DFT results

DFT (r2SCAN) run on magnesium zinc silver fluoride MgZn3Ag2F10 (Cm) finished: enthalpy of formation = -2.43 eV/atom
PET-OMat-S (machine-learned potential) run on AlGa2PSb2 (P1), Sn incorporated on the P sublattice (SnP) (next to 3 Al and 1 Ga), site fraction 1/6 finished: substitution energy = 1.23 eV
PBEsol+SOC run on CoNi2 (P-3m1), (0001) surface, 18.0 Å film finished: E_vac − E_F = 5.00 eV
DFT-PBEsol run on CrSn2 (Fddd) (remark: not the ground state) finished: enthalpy of formation = 0.34 eV/atom
r2SCAN+D3(BJ)-ATM run on calcium gallium silicide Ca3Ga4Si2 (C2/m), (001) slab, film thickness 16.5 Å finished: specific surface energy = 0.94 J m⁻²
DFT (r2SCAN) run on potassium yttrium scandium telluride K2YScTe4 (P2/m), Br incorporated on the Te sublattice (BrTe) (next to 3 K, 1 Sc and 2 Y), site fraction 1/16 finished: computed widest gap in the density of states around E_F = 1.504 eV, computed occupied-unoccupied gap = 0.000 eV
SevenNet-0 (machine-learned potential) run on MgSc3Fe2 (P4/mmm) (remark: without LO-TO splitting) finished: top zone-centre optical mode = 215 1/cm
DFT-PBEsol run on As2S6Sn3 (P-3), (10-11) slab, film thickness 8.8 Å finished: ionization energy = 4.79 eV
DFT (LDA) run on calcium titanium platinum silicide Ca2TiPt3Si4 (C222) finished: density of electronic states g(E) within roughly 0.4 eV on either side of the Fermi level = 0.491 states/eV per atom
DFT (r2SCAN) run on OSZn2 (I-42d) finished: average electron effective mass = 0.18 mₑ
MACE-MPA-0 (machine-learned potential) run on VZn5Pt3 (Imm2) finished: Debye temperature from elastic constants = 281.9 K
GAM run on Ag4Cu intermetallic (P4/nmm), (101) slab, film thickness 11.3 Å finished: computed energy band gap = 0.00 eV
DFT (r2SCAN) run on TiIr2Ga intermetallic (I4/mmm), neutral Ir antisite on the Ga site (IrGa), 32-atom supercell finished: average outward displacement of the defect's nearest neighbors = -0.014 Å, maximum host-atom displacement = 0.170 Å
DFT (r2SCAN) run on strontium bismuth arsenide Sr5BiAs2 (Fmmm), Ni incorporated on the As sublattice (NiAs), site fraction 1/8 (remark: doubtful) finished: density of electronic states g(E) within roughly 0.4 eV on either side of the Fermi level = 0.150 states/eV per atom, total spin magnetic moment of the cell = 3 μB
WC run on RhPt3 intermetallic (P4/mmm), Pd incorporated on the Pt sublattice (PdPt) (site 1 of 2), (001)-oriented, in-plane biaxial strain of +2.4%, 1 of 24 sites doped finished: density of electronic states g(E) within roughly 0.4 eV on either side of the Fermi level = 1.599 states/eV per atom
DFT-PBEsol run on NbMo5 intermetallic (C2/m) finished: Debye temperature from elastic constants = 456.4 K
DFT (r2SCAN) run on Ru2Ni intermetallic (Cmcm) finished: volume = 12.5 Å^3/atom
DFT-PBEsol run on strontium cadmium arsenide Sr2CdAs2 (Cmc21) finished: volume = 28.0 Å^3/atom [expt.: volume = 28.52 Å³/atom (150 K, diffraction)]
DFT (r2SCAN) run on YNi4GaAl2 intermetallic (R-3m), (10-10) slab, film thickness 4.6 Å finished: density of electronic states g(E) within roughly 0.2 eV on either side of the Fermi level = 0.604 states/eV per atom
DFT-PBEsol run on hafnium zirconium titanium nitride HfZr3TiN5 (I4mm) finished: density of electronic states g(E) within roughly 0.4 eV on either side of the Fermi level = 0.357 states/eV per atom, modulus of rigidity (Hill average) = 170.5 GPa, VRH Young's modulus = 423.3 GPa, elastic tensor component C11 = 490.8 GPa, elastic tensor component C12 = 218.0 GPa, elastic tensor component C13 = 113.7 GPa
DFT (r2SCAN) run on ScAuGa intermetallic (Pnma) finished: volume = 18.3 Å^3/atom
optB88-vdW run on CuO8P2Sr2 (C2/m), (001) slab, film thickness 18.8 Å (remark: not the ground state) finished: ionization energy = 5.32 eV
DFT (r2SCAN) run on Rh2CoAl intermetallic (P3m1) finished: volume = 13.0 Å^3/atom
DFT (r2SCAN) run on cubic BaFeO3 (Pm-3m), Sn incorporated on the Fe sublattice (SnFe), site fraction 1/8 finished: density of electronic states g(E) within roughly 0.4 eV on either side of the Fermi level = 0.151 states/eV per atom, spin polarization near the Fermi level = 38.10 %, total spin magnetic moment of the cell = 28 μB, largest atomic spin magnetic moment = 3.560 μB
SevenNet-0 (machine-learned potential) run on Ta2NbHfO8 (Pmmm) finished: Debye temperature from elastic constants = 376.6 K
hybrid DFT (HSE06) run on titanium nickel arsenide Ti2NiAs (P-1), Pb incorporated on the As sublattice (PbAs), site fraction 1/8 finished: density of electronic states g(E) within roughly 0.4 eV on either side of the Fermi level = 0.533 states/eV per atom
DFT (r2SCAN) run on Ag2AsS3 (Cm), Se incorporated on the S sublattice (SeS) (next to 2 Ag and 2 As), site fraction 1/15 finished: density of electronic states g(E) within roughly 0.4 eV on either side of the Fermi level = 0.318 states/eV per atom
vdW-DF run on Ru6Pt (C2/m), (100) surface, 8.8 Å film finished: E_vac − E_F = 4.40 eV
DFT (r2SCAN) run on yttrium osmium boride YOs3B2 (P6/mmm), neutral Os antisite on the Y site (OsY), 36-atom cell, μ_i = μ_i(pure element) finished: formation energy = 3.45 eV
hybrid DFT (HSE06) run on YNi2In (P63/mmc), neutral Ni-on-In antisite, 32-atom cell finished: density of electronic states g(E) within roughly 0.4 eV on either side of the Fermi level = 0.463 states/eV per atom
DFT (r2SCAN) run on Ba8Pt3Pd2 intermetallic (C2/m), neutral Pt vacancy (VPt) (site 1 of 2), 26-atom supercell finished: density of electronic states g(E) within roughly 0.4 eV on either side of the Fermi level = 0.517 states/eV per atom
HISS run on rubidium cobalt bismuth chloride RbCoBiCl6 (P312), (11-20) slab, film thickness 13.4 Å finished: E_vac − E_CBM = 3.16 eV